{"formula": "orthorhombic cesium lithium antimonide Cs2LiSb", "sg": "Cmcm", "xc": "PBEsol", "volume [Å³ per atom]": 41.7}
{"formula": "Al4SeS3Te2", "sg": "Cm", "xc": "PBEsol", "volume [Å³ per atom]": 25.6}
{"formula": "Cr3Rh5", "sg": "Amm2", "xc": "r2SCAN+rVV10", "volume [Å³ per atom]": 13.5}
{"formula": "tetragonal Ti-W compound Ti2W", "sg": "I4/mmm", "xc": "EAM (force field)", "volume [Å³ per atom]": 17.0}
{"formula": "Heusler ScPt2In", "xc": "PBEsol", "volume [Å³ per atom]": 17.2}
{"formula": "Si11Ge", "sg": "C2", "xc": "r2SCAN", "volume [Å³ per atom]": 18.5}
{"formula": "monoclinic strontium gold germanide Sr3Au2Ge2", "sg": "C2/m", "xc": "PBEsol", "volume [Å³ per atom]": 27.2}
{"formula": "Li2TlCl3", "sg": "P-4m2", "xc": "r2SCAN+rVV10", "volume [Å³ per atom]": 22.5}
{"formula": "orthorhombic Pd-Sn compound Pd5Sn", "sg": "Cmmm", "xc": "r2SCAN", "volume [Å³ per atom]": 15.6}
{"formula": "CuP4", "sg": "P21/c", "xc": "r2SCAN+D3(BJ)-ATM", "volume [Å³ per atom]": 16.5}
{"formula": "triclinic GaBAl6N4As4", "sg": "P1", "xc": "MACE-MPA-0 (machine-learned potential)", "remark": "doubtful: it relaxed to a cell whose proportions differ from the given one's by over 8%", "volume [Å³ per atom]": 15.2}
{"formula": "monoclinic RbCaBrI2", "sg": "P21/m", "xc": "HSE06", "volume [Å³ per atom]": 43.8}
{"formula": "tetragonal calcium manganese ruthenium silicide CaMnRuSi2", "sg": "I-4m2", "xc": "PBEsol", "volume [Å³ per atom]": 16.2}
{"formula": "rhombohedral Zr2Nb2CN3", "sg": "R3m", "xc": "PBEsol", "volume [Å³ per atom]": 11.3}
{"formula": "CoPTe", "sg": "P21/c", "xc": "PET-OMat-S (machine-learned potential)", "volume [Å³ per atom]": 17.2}
{"formula": "tetragonal Zr-Ru-Cu compound Zr5Ru4Cu", "sg": "P4/mmm", "xc": "MACE-MPA-0 (machine-learned potential)", "volume [Å³ per atom]": 17.6}
{"formula": "YbPdIr", "sg": "Imma", "xc": "SCAN", "volume [Å³ per atom]": 17.0}
{"formula": "tetragonal cadmium(II) selenide", "sg": "P42/mnm", "xc": "B1WC", "volume [Å³ per atom]": 29.4, "observed": "CdSe (P63mc): volume = 28.05 Å³/atom (diffraction)"}
{"formula": "Nb4NiPt", "sg": "P4mm", "xc": "r2SCAN", "volume [Å³ per atom]": 16.4}
{"formula": "monoclinic SrFeO2Cl", "sg": "C2/m", "xc": "CHGNet 0.3.0 (machine-learned potential)", "remark": "not the ground state", "volume [Å³ per atom]": 18.8}
{"formula": "orthorhombic ordered Sn0.6Si0.4", "sg": "Imm2", "xc": "PBEsol", "volume [Å³ per atom]": 27.9}
{"formula": "tetragonal Ta-Au compound Ta3Au2", "sg": "I4/mmm", "xc": "r2SCAN", "volume [Å³ per atom]": 17.6}
{"formula": "orthorhombic barium silver vanadium sulfide BaAg2VS4", "sg": "I222", "xc": "PET-OMat-S (machine-learned potential)", "volume [Å³ per atom]": 24.1}
{"formula": "Co3PtPd", "sg": "R3m", "xc": "SevenNet-0 (machine-learned potential)", "volume [Å³ per atom]": 13.1}
{"formula": "Pt2CuIn4", "sg": "R-3m", "xc": "PBEsol", "volume [Å³ per atom]": 20.4}
{"formula": "L12 trinickel silicide", "xc": "r2SCAN", "volume [Å³ per atom]": 10.4}
{"formula": "Ag2GaBO4", "sg": "I-4", "xc": "PBEsol", "volume [Å³ per atom]": 11.1}
{"formula": "monoclinic Cs4BiSbO5", "sg": "Cm", "xc": "PBEsol", "volume [Å³ per atom]": 27.1}
{"formula": "monoclinic Fe-Pt-Mn-Ni compound Fe3Pt6MnNi2", "sg": "C2/m", "xc": "r2SCAN", "remark": "not the ground state", "volume [Å³ per atom]": 13.9}
{"formula": "orthorhombic Ti3Ir2CoIn2Al", "sg": "Amm2", "xc": "PBEsol", "volume [Å³ per atom]": 15.5}
{"formula": "triclinic Cu4Ge2S2TeSe3", "sg": "P1", "xc": "PET-OMat-S (machine-learned potential)", "volume [Å³ per atom]": 21.9}
{"formula": "α′-Ag3In", "sg": "Pm-3m", "xc": "PET-OMat-S (machine-learned potential)", "volume [Å³ per atom]": 19.0, "observed": "volume = 17.79 Å³/atom (diffraction)"}